{"formula": "Ge1 Si9 Sn2", "sg": "Fmm2, No. 42", "xc": "PBE", "calculated band gap [eV]": 0.16}
{"formula": "Hf1 N6 W3 Zr2", "sg": "P3, No. 143", "xc": "rSCAN", "remark": "doubtful: it includes the strain energy of another functional's geometry", "energy of mixing from HfWN2 and ZrWN2 in the P-6 structure [meV/atom]": -0.630}
{"formula": "Cu1 Ti1", "case": "(100) slab, thickness ~8 Å, Al replacing the outermost Cu atoms", "xc": "PBE", "density of states within about 0.2 eV of the Fermi level [states/eV per atom]": 0.935}
{"formula": "platinum digermanide(010) slab", "sg": "Pnnm, No. 58", "case": "d_slab = 15.5 Å", "xc": "PBEsol", "surface energy [J/m2]": 1.29}
{"formula": "Ni3 Sn1(100) slab", "sg": "Pmmn, No. 59", "case": "d_slab = 8.4 Å", "xc": "r2SCAN", "remark": "doubtful", "density of states within about 0.2 eV of the Fermi level [states/eV per atom]": 0.921}
{"formula": "φ-AgIn2", "sg": "I4/mcm", "case": "(101) surface, 6.7 Å film", "xc": "r2SCAN", "work function [eV]": 4.08}
{"formula": "La1 O8 Si2 Ta1(100) slab", "sg": "I-4m2, No. 119", "case": "d_slab = 3.4 Å", "xc": "PBE0@PBE", "ionization energy [eV]": 8.34}
{"formula": "gallium phosphide", "case": "(110) slab, thickness ~10 Å, Sb replacing the outermost P atoms", "xc": "PBEsol", "calculated band gap [eV]": 0.00}
{"formula": "ZrWC", "sg": "P3m1", "case": "Hf substituting for Zr, 1 in 9", "xc": "revTPSS", "density of states within about 0.4 eV of the Fermi level [states/eV per atom]": 0.545}
{"formula": "Se5 Te1", "sg": "P1, No. 1", "case": "neutral Se_Te, 30-site supercell, μ_Te at the Te-rich limit", "xc": "PBEsol+D3(BJ)", "remark": "doubtful: it includes the strain energy of another functional's geometry", "formation energy [eV]": 0.08}
{"formula": "BaSnS2", "sg": "P21/c", "xc": "r2SCAN", "volume [Å³/atom]": 29.6, "lab value": "volume 28.57 Å³/atom (diffraction)"}
{"formula": "Bi2 Sb2 Se3 Te3", "sg": "P-1, No. 2", "case": "neutral Bi_Sb, 30-atom supercell", "xc": "PBE+D3(BJ)", "mean outward shift of the defect site's first shell of neighbours [Å]": 0.052, "largest shift of a host atom [Å]": 0.087}
{"formula": "ZrTiSe4", "sg": "P2/m", "case": "sheet, 3 layers", "xc": "PBE+SOC", "remark": "doubtful", "density of states within about 0.2 eV of the Fermi level [states/eV per atom]": 0.184}
{"formula": "Cu3Sn", "sg": "P63/mmc", "case": "(0001) surface, 8.5 Å film", "xc": "LDA (VWN)", "remark": "doubtful: it includes the strain energy of another functional's geometry", "surface energy [J/m2]": 1.30}
{"formula": "α-tungsten monoboride", "sg": "I41/amd, No. 141", "xc": "PBE", "density of states within about 0.4 eV of the Fermi level [states/eV per atom]": 0.321}
{"formula": "manganese arsenide(100) slab", "sg": "Pnma, No. 62", "case": "d_slab = 5.4 Å", "xc": "PBE", "remark": "doubtful: it includes the strain energy of another functional's geometry", "surface energy [J/m2]": 1.46}
{"formula": "O9 Pb3 Ti2 Zr1", "sg": "P4mm, No. 99", "case": "neutral Vac_O (site 2 of 6), supercell size: 30 atoms, reference: pure elements", "xc": "PBEsol", "formation energy [eV]": 5.11}
{"formula": "Ge3 V1", "sg": "Pm-3n, No. 223", "case": "neutral Va_V, 32-site supercell, μ_V at the V-rich limit", "xc": "PET-OMat-S (machine-learned potential)", "formation energy [eV]": 0.75}
{"formula": "Al1 In1 O3", "sg": "R3c, No. 161", "xc": "LDA", "calculated widest gap near the Fermi level [eV]": 2.602, "calculated gap between filled and empty levels [eV]": 2.602}
{"formula": "Mg2 S1 Se1(11-20) slab", "sg": "R-3m, No. 166", "case": "d_slab = 7.5 Å", "xc": "MACE-MPA-0 (machine-learned potential)", "surface energy [J/m2]": 0.62}
{"formula": "tetragonal spinel manganese(II,III) oxide", "case": "S_O, 1 of 16 replaced", "xc": "PBE", "remark": "not the ground state", "calculated gap between filled and empty levels [eV]": 0.000}
{"formula": "anatase titanium dioxide(110) slab", "sg": "I41/amd, No. 141", "case": "d_slab = 4.0 Å", "xc": "PBE", "ionization energy [eV]": 5.98, "lab value": "TiO2 (anatase, I41/amd): ionisation energy 7.3 eV (valence band maximum relative to vacuum)"}
{"formula": "In2 S1 Se1", "sg": "P-3m1, No. 164", "case": "two-dimensional crystal, 3 layers thick", "xc": "HSE06@PBE", "remark": "doubtful", "electron affinity [eV]": 4.66}
{"formula": "WMoN", "sg": "R3m", "case": "(11-20) surface, 4.3 Å film", "xc": "PBEsol", "surface energy [J/m2]": 3.13}